Task: estimate the PBEsol result for ordered Ge0.1Si0.9 (space group Imm2).
Answer: volume 20.3 Å^3/atom

Task: estimate the LDA result for SnSb2O6 (space group R3) (+1% uniaxial strain along [11-20]).
Answer: electron effective mass 1.34 m_0

Task: estimate the PBE result for TiW intermetallic (space group Pm-3m).
Answer: DOS within ~0.2 eV of E_F 1.671 states/eV per atom and mean Fermi velocity ⟨v_F⟩ 4.456 10⁵ m/s

Task: estimate the r2SCAN result for InAgSi2O6 (space group I-42m).
Answer: computed electronic band gap 0.70 eV

Task: estimate the PW91 result for ordered Hf0.5Zr0.25Ti0.25O2 (space group P-42m) (under biaxial strain of +2.4% in the (001) plane) (remark: doubtful).
Answer: electron effective mass 2.65 m_0

Task: estimate the PBE result for NbCrCN (space group P3m1).
Answer: volume 9.7 Å^3/atom

Task: estimate the PET-OMAD-S (machine-learned potential) result for ordered Ga0.5Al0.5As0.5Sb0.5 (space group P3m1).
Answer: wavenumber of the lowest-lying optical phonon at the Brillouin zone centre (negative if imaginary) 49.30 cm-1

Q: What does SCAN give for PtNiGeSi (space group Pm) (+1.5% uniaxial strain along [010])?
A: The DOS within ~0.2 eV of E_F is 0.298 states/eV per atom.

Task: estimate the PBEsol result for Mo3Ir intermetallic (space group Pm-3n).
Answer: DOS within ~0.2 eV of E_F 1.175 states/eV per atom

Q: What does PET-OMat-S+D3(BJ) (machine-learned potential) give for calcium boride (space group Pm-3m) (under biaxial strain of +2.4% in the (110) plane)?
A: The volume is 10.2 Å^3/atom.
In experiments on unstrained CaB6 (Pm-3m), the volume is 10.21 Å³/atom (diffraction).

Q: What does PET-OMAD-S (machine-learned potential) give for potassium titanium arsenide (K2TiAs2) (space group Ibam)?
A: The volume is 30.7 Å^3/atom.

Q: What does PBE give for ordered Na3.5Li0.5B2O5 (space group P1) (under biaxial strain of -2% in the (001) plane)?
A: The volume is 11.3 Å^3/atom.

Task: estimate the PBE0 result for CaCdSi2O6 (space group C2/c) (on the lattice of CaZnSi2O6).
Answer: computed electronic band gap 6.57 eV

Q: What does PBE give for TaW2 intermetallic (space group Fmmm) (under biaxial strain of +1.5% in the (001) plane)?
A: The longest Ta bond length in the first coordination shell is 2.837 Å and the lattice strain Δd/d_0 of the (001) planes is -1.423 %.

Task: estimate the PBEsol result for Si3GeO8 (space group R-3) (-1.5% biaxial strain in the (0001) plane).
Answer: strain energy E_s 6.673 meV atom⁻¹ and mean in-plane stress (negative in compression) -9.102 GPa

Task: estimate the LDA result for lithium cobalt nickel oxide (Li3Co2NiO6) (space group C2/m) (under biaxial strain of +1.6% in the (001) plane).
Answer: magnetic moment per atom 0.08 μB/atom